orthorhombic BeI2 (space group #72) / HSE06+D3 / volume: 32 Å³ per atom; vs experimental value: volume = 34.29 Å³/atom (diffraction)
orthorhombic Ba4Sn3O10 (space group #64) / r²SCAN / volume: 16 Å³ per atom